crystal & symmetry & case & functional & remark & result & experiment \\
\hline
Al$_{3}$In$_{5}$N$_{4}$P$_{4}$ & Cm & - & LDA & - & calculated energy gap 0.00 eV & - \\
GaAlPSb & Cm & neutral Al-on-Ga antisite (AlGa), (10$\bar{1}$0) biaxial strain ε = -1.5% (indexed on the ordered crystal's axes), 36 atoms per cell, elemental reference states & PBEsol+D3 & doubtful: it includes the strain energy of another functional's geometry & defect formation enthalpy ΔH$_{f}$ -0.04 eV & - \\
MgCdSn$_{2}$O$_{6}$ & R3 & substitutional Ta impurity at the Sn site (TaSn) (site 1 of 2), substitution level 1/8 & r2SCAN & - & a 5.402 angstrom; unit-cell edge length c 14.43 angstrom; average of the 6 shortest interatomic distances from the doping site 2.012 angstrom; relative change in volume per atom 0.660 % & - \\
InBAl$_{8}$As$_{6}$Sb$_{4}$ & Pm & - & PBEsol & - & ⟨d$_{NN}$⟩ for B 2.112 angstrom; ⟨d$_{NN}$⟩ for In 2.614 angstrom & - \\
Cd$_{3}$HgMgSe$_{5}$ & Cm & - & PBE & doubtful: it includes the strain energy of another functional's geometry & formation energy from the elements -0.65 eV per atom & - \\
CuSnO$_{2}$ & P4mm & sheet, 2-layer slab & r2SCAN+SOC & - & calculated energy gap 0.00 eV & - \\
NbMoSe$_{3}$Te & P3m1 & neutral Nb self-interstitial ($\mathrm{Nb_{i}}$), 24-atom supercell & r2SCAN+rVV10 & - & displacement d$_{max}$ of the most displaced host atom 0.043 angstrom & - \\
B2 TiCo & Pm-3m & - & EAM (force field) & - & V/N 14.2 Å^3/atom & - \\
HfZrW$_{4}$ & F$\bar{4}$3m & neutral Zr-on-Hf antisite (ZrHf), 24-atom supercell, referenced to the pure elements & PBE & - & defect formation enthalpy ΔH$_{f}$ 0.07 eV & - \\
bismuth selenobromide (BiSeBr) & Pnma & - & PBEsol & - & formation energy from the elements -0.61 eV per atom & - \\
TaSnSe4 & P2/m & sheet, 1 layer & PBE+D3(BJ) & - & cleavage energy 0.44 J/m^2 & - \\
BaNCSCl & P2$_{1}$/m & - & PET-OMat-S (machine-learned potential) & - & V/N 24.4 Å^3/atom & volume 23.32 Å³/atom (diffraction) \\